{"compound": "Li1 Rb1 Se1", "space_group": "P4/nmm", "method": "r2SCAN+rVV10", "calculated band-gap energy [eV]": 3.0}
{"compound": "pyrophyllite dehydroxylate (Al₂Si₄O₁₁)", "method": "HSE06", "calculated band-gap energy [eV]": 6.1}
{"compound": "Ba2Zn2Sb2O", "space_group": "P63/mmc", "method": "r2SCAN", "calculated band-gap energy [eV]": 0.9}
{"compound": "Pt1 Se1 Sn1", "space_group": "P2₁3", "method": "r2SCAN", "calculated band-gap energy [eV]": 0.6}
{"compound": "Y5Ir2O12", "space_group": "C2/m", "method": "r2SCAN", "calculated band-gap energy [eV]": 0.2}
{"compound": "NaCl-type BaSe", "method": "HSE06", "calculated band-gap energy [eV]": 2.8, "lab value": "band gap 3.58 eV"}
{"compound": "F6 Ga2 H2 Mg1", "space_group": "P3̄m1", "method": "HSE06", "calculated band-gap energy [eV]": 7.7}
{"compound": "chalcopyrite CdSnP2", "space_group": "I-42d", "method": "DD-r2SCANH with spin-orbit coupling", "calculated band-gap energy [eV]": 1.2, "lab value": "band gap 1.2 eV"}
{"compound": "La1 P7", "space_group": "P2₁/c", "method": "DD-r2SCANH with spin-orbit coupling", "calculated band-gap energy [eV]": 1.4}
{"compound": "Ca1 Ga1 Sn1", "space_group": "P6₃/mmc", "method": "r2SCAN", "calculated band-gap energy [eV]": 0.0}
{"compound": "Cu3 S1 Te2", "space_group": "Cmcm", "method": "HSE06", "calculated band-gap energy [eV]": 0.0}
{"compound": "Na1 Nb3 O6", "space_group": "Immm", "method": "HSE06", "calculated band-gap energy [eV]": 0.3}
{"compound": "KNa2BN2", "space_group": "I4/mmm", "method": "HSE06", "calculated band-gap energy [eV]": 3.1}
{"compound": "Mg2Ge3O8", "space_group": "C2/m", "method": "HSE06", "calculated band-gap energy [eV]": 5.3}
{"compound": "LaMoN3", "space_group": "C2/c", "method": "HSE06", "calculated band-gap energy [eV]": 3.1}
{"compound": "ordered Mg₀.₅Hg₀.₅Te", "space_group": "I4̄2d", "method": "HSE06", "calculated band-gap energy [eV]": 1.6}
{"compound": "Cu1 In1 S5 Zn3", "space_group": "P1", "method": "r2SCANh", "calculated band-gap energy [eV]": 2.1}
{"compound": "anti-PbCl2-type Rb₂S", "method": "HSE06+D3", "calculated band-gap energy [eV]": 3.3}
{"compound": "AgCd2InSe4", "space_group": "I-42m", "method": "r2SCAN", "calculated band-gap energy [eV]": 0.7}
{"compound": "Ba2 Cu2 Se5 Th1", "space_group": "C2/m", "method": "HSE06", "calculated band-gap energy [eV]": 1.4}
{"compound": "Ba2ZnSe3", "space_group": "Pnma", "method": "HSE06", "calculated band-gap energy [eV]": 2.6}
{"compound": "Sc2TiO5", "space_group": "Cmcm", "method": "r2SCANh", "calculated band-gap energy [eV]": 4.6}
{"compound": "Ca2BeN2", "space_group": "C2/m", "method": "HSE06", "calculated band-gap energy [eV]": 2.3}
{"compound": "ZnGa3ON3", "space_group": "P1", "method": "HSE06", "calculated band-gap energy [eV]": 2.6}
{"compound": "In1 Se6 Y3", "space_group": "Cmc2₁", "method": "DD-r2SCANH with spin-orbit coupling", "calculated band-gap energy [eV]": 2.6}
{"compound": "ordered Mg₀.₈Zn₀.₂Se", "space_group": "R3m", "method": "evGW0", "calculated band-gap energy [eV]": 3.8}
{"compound": "CaSc4Ge3O13", "space_group": "P63", "method": "HSE06", "calculated band-gap energy [eV]": 5.8}
{"compound": "CsZn4P3", "space_group": "P4/mmm", "method": "HSE06", "calculated band-gap energy [eV]": 0.9}
{"compound": "PbFCl-type BiOBr", "method": "HSE06+D3", "calculated band-gap energy [eV]": 3.0, "lab value": "optical gap 2.7 eV (indirect, from absorption edge)"}
{"compound": "zincblende BeS", "method": "DD-RSH-CAM", "calculated band-gap energy [eV]": 4.7, "lab value": "band gap 5.5 eV"}
{"compound": "Cu2GeS3", "space_group": "Cmc21", "method": "HSE06", "calculated band-gap energy [eV]": 1.6, "lab value": "Cu2GeS3 (Cc): band gap 1.65 eV (powder, 295 K, quantum-efficiency edge)"}
{"compound": "ferroelectric orthorhombic ZrO₂", "method": "DD-r2SCANH with spin-orbit coupling", "calculated band-gap energy [eV]": 6.2, "lab value": "ZrO2 (phase not stated): band gap 5.7 eV (approximate)"}